Sn2GeS3 in P-3m1
functional: PET-OMat-S (machine-learned potential)
second-order elastic constant C44: 45.47 GPa
Poisson's ratio from the Hill-averaged bulk and shear moduli: 0.285
longitudinal wave speed cL in a polycrystal: 4.403 km s⁻¹
isotropic aggregate VS: 2.413 km s⁻¹
elastic-constant Debye temperature TD: 280.5 K

TaVCN in P4/mmm
functional: PET-OMat-S (machine-learned potential)
second-order elastic constant C44: 133.8 GPa
Poisson's ratio from the Hill-averaged bulk and shear moduli: 0.250
longitudinal wave speed cL in a polycrystal: 6.952 km s⁻¹
isotropic aggregate VS: 4.013 km s⁻¹
elastic-constant Debye temperature TD: 612.3 K

NaLaHf2O6 in P4/mmm
functional: SevenNet-l3i5 (machine-learned potential)
second-order elastic constant C44: 59.88 GPa
Poisson's ratio from the Hill-averaged bulk and shear moduli: 0.296
longitudinal wave speed cL in a polycrystal: 6.131 km s⁻¹
isotropic aggregate VS: 3.302 km s⁻¹
elastic-constant Debye temperature TD: 457.2 K

ordered In0.5Ga0.5Sb in P3m1
functional: PET-OMat-S (machine-learned potential)
second-order elastic constant C44: 17.80 GPa
Poisson's ratio from the Hill-averaged bulk and shear moduli: 0.272
Vickers hardness predicted by an empirical model: 3.152 GPa
longitudinal wave speed cL in a polycrystal: 3.537 km s⁻¹
isotropic aggregate VS: 1.980 km s⁻¹
elastic-constant Debye temperature TD: 203.8 K

HgZnS2 in P63mc
functional: vdW-DF2
second-order elastic constant C44: 15.80 GPa
Poisson's ratio from the Hill-averaged bulk and shear moduli: 0.341
longitudinal wave speed cL in a polycrystal: 3.681 km s⁻¹
isotropic aggregate VS: 1.808 km s⁻¹
elastic-constant Debye temperature TD: 204.2 K

ordered AlP0.5As0.5 in R3m
functional: PET-OMat-S (machine-learned potential)
second-order elastic constant C44: 37.73 GPa

MgLuIn3Ga3 in P-4m2
functional: PET-OMat-S (machine-learned potential)
second-order elastic constant C44: 7.12 GPa

spinel CuGa2O4 in Fd-3m
functional: PBEsol
second-order elastic constant C44: 72.14 GPa
highest spin magnetic moment among all atomic sites: 0.606 Bohr magnetons
Poisson's ratio from the Hill-averaged bulk and shear moduli: 0.385
longitudinal wave speed cL in a polycrystal: 6.314 km s⁻¹
isotropic aggregate VS: 2.734 km s⁻¹
elastic-constant Debye temperature TD: 422.5 K

TlAlAs2 in P4/mmm
functional: PET-MAD-S 1.6 (machine-learned potential)
second-order elastic constant C44: 3.48 GPa
Poisson's ratio from the Hill-averaged bulk and shear moduli: 0.407

SnSi11 in P3m1
functional: SevenNet-l3i5 (machine-learned potential)
second-order elastic constant C44: 31.36 GPa

face-centered cubic gold
functional: r²SCAN
second-order elastic constant C44: 25.53 GPa
Poisson's ratio from the Hill-averaged bulk and shear moduli: 0.444
longitudinal wave speed cL in a polycrystal: 3.090 km s⁻¹
isotropic aggregate VS: 0.979 km s⁻¹
elastic-constant Debye temperature TD: 127.8 K
measured: C44 = 42 GPa (cubic, single crystal, 296.5 K), Poisson's ratio = 0.44 (polycrystal, 295 K), longitudinal speed of sound = 3.2 km/s, transverse speed of sound = 1.19 km/s (polycrystal), Debye temperature = 164 K (calorimetric, from T-cubed law below 20 K)

L12 PdPt3
functional: PBE
second-order elastic constant C44: 75.42 GPa
Poisson's ratio from the Hill-averaged bulk and shear moduli: 0.381
longitudinal wave speed cL in a polycrystal: 4.092 km s⁻¹
isotropic aggregate VS: 1.794 km s⁻¹
elastic-constant Debye temperature TD: 241.9 K

B1 aluminum phosphide
functional: PBEsol
second-order elastic constant C44: 38.24 GPa

Y2GaAlN4 in P3m1
functional: SevenNet-l3i5 (machine-learned potential)
second-order elastic constant C44: 24.01 GPa

CdZn2Ga2O6 in R3m
functional: SevenNet-0 (machine-learned potential)
second-order elastic constant C44: 30.85 GPa

HfVN2 in P-6m2
functional: SevenNet-0 (machine-learned potential)
second-order elastic constant C44: 60.13 GPa
Poisson's ratio from the Hill-averaged bulk and shear moduli: 0.350
longitudinal wave speed cL in a polycrystal: 5.933 km s⁻¹
isotropic aggregate VS: 2.849 km s⁻¹
elastic-constant Debye temperature TD: 439.0 K

Li2VSe2 in P-4m2
functional: SevenNet-l3i5 (machine-learned potential)
second-order elastic constant C44: 12.69 GPa
Poisson's ratio from the Hill-averaged bulk and shear moduli: 0.317
longitudinal wave speed cL in a polycrystal: 3.684 km s⁻¹
isotropic aggregate VS: 1.908 km s⁻¹
elastic-constant Debye temperature TD: 230.2 K

InGaAlAs3 in P3m1
functional: PET-OMAD-S (machine-learned potential)
second-order elastic constant C44: 26.02 GPa

B1 aluminum arsenide
functional: PBE
second-order elastic constant C44: 20.53 GPa

Sr2ZrSnO6 in P4/mmm
functional: SevenNet-l3i5 (machine-learned potential)
second-order elastic constant C44: 74.15 GPa

fluorite-type Al2Cu
functional: rev-vdW-DF2
second-order elastic constant C44: 61.17 GPa
Poisson's ratio from the Hill-averaged bulk and shear moduli: 0.257
longitudinal wave speed cL in a polycrystal: 6.415 km s⁻¹
isotropic aggregate VS: 3.670 km s⁻¹
elastic-constant Debye temperature TD: 480.4 K
measured: Al2Cu (I4/mcm): Poisson's ratio = 0.34, Debye temperature = 402 K (single crystal, from elastic constants, pulse-echo-overlap elastic constants at 4.2 K)

CdHgSTe in R3m
functional: PBE
remark: doubtful
second-order elastic constant C44: 11.02 GPa
Poisson's ratio from the Hill-averaged bulk and shear moduli: 0.358
longitudinal wave speed cL in a polycrystal: 3.013 km s⁻¹
isotropic aggregate VS: 1.419 km s⁻¹
elastic-constant Debye temperature TD: 150.0 K

Li2VNbO6 in R-3
functional: SevenNet-l3i5 (machine-learned potential)
second-order elastic constant C44: 89.32 GPa
Poisson's ratio from the Hill-averaged bulk and shear moduli: 0.262
longitudinal wave speed cL in a polycrystal: 7.697 km s⁻¹
isotropic aggregate VS: 4.372 km s⁻¹
elastic-constant Debye temperature TD: 664.6 K

Mg4Cd4S5Se3 in R3m
functional: PET-OMat-S (machine-learned potential)
second-order elastic constant C44: 14.64 GPa
Poisson's ratio from the Hill-averaged bulk and shear moduli: 0.349
longitudinal wave speed cL in a polycrystal: 4.382 km s⁻¹
isotropic aggregate VS: 2.111 km s⁻¹
elastic-constant Debye temperature TD: 238.5 K

Mg3P2 (magnesium phosphide) in P-3m1
functional: PET-MAD-S 1.6 (machine-learned potential)
second-order elastic constant C44: 35.13 GPa
Poisson's ratio from the Hill-averaged bulk and shear moduli: 0.276
longitudinal wave speed cL in a polycrystal: 6.973 km s⁻¹
isotropic aggregate VS: 3.882 km s⁻¹
elastic-constant Debye temperature TD: 479.0 K

Ti2TaNbRu4 in P4/mmm
functional: PET-OMAD-S (machine-learned potential)
second-order elastic constant C44: 83.74 GPa
Poisson's ratio from the Hill-averaged bulk and shear moduli: 0.355
longitudinal wave speed cL in a polycrystal: 5.494 km s⁻¹
isotropic aggregate VS: 2.603 km s⁻¹
elastic-constant Debye temperature TD: 354.7 K

YInN2 in R-3m
functional: PET-OMat-S (machine-learned potential)
second-order elastic constant C44: 81.43 GPa
Poisson's ratio from the Hill-averaged bulk and shear moduli: 0.257
longitudinal wave speed cL in a polycrystal: 6.292 km s⁻¹
isotropic aggregate VS: 3.601 km s⁻¹
elastic-constant Debye temperature TD: 495.7 K

NbMo5N6 in P-3m1
functional: PET-OMat-S (machine-learned potential)
second-order elastic constant C44: 265.9 GPa

La2MnAlO6 in P4/mmm
functional: MACE-MPA-0 (machine-learned potential)
second-order elastic constant C44: 101.1 GPa

InGa5Sc2N8 in P-42m
functional: MACE-MPA-0 (machine-learned potential)
second-order elastic constant C44: 76.86 GPa
Poisson's ratio from the Hill-averaged bulk and shear moduli: 0.298
longitudinal wave speed cL in a polycrystal: 6.219 km s⁻¹
isotropic aggregate VS: 3.336 km s⁻¹
elastic-constant Debye temperature TD: 473.1 K

SnSi3 in P-4m2, on the lattice of GeSi3
functional: PET-MAD-S 1.6 (machine-learned potential)
second-order elastic constant C44: 48.80 GPa
Poisson's ratio from the Hill-averaged bulk and shear moduli: 0.356
longitudinal wave speed cL in a polycrystal: 6.551 km s⁻¹
isotropic aggregate VS: 3.100 km s⁻¹
elastic-constant Debye temperature TD: 377.9 K

LaEuO3 in P3m1
functional: MACE-MPA-0 (machine-learned potential)
second-order elastic constant C44: 50.58 GPa
Poisson's ratio from the Hill-averaged bulk and shear moduli: 0.342
longitudinal wave speed cL in a polycrystal: 4.601 km s⁻¹
isotropic aggregate VS: 2.257 km s⁻¹
elastic-constant Debye temperature TD: 300.0 K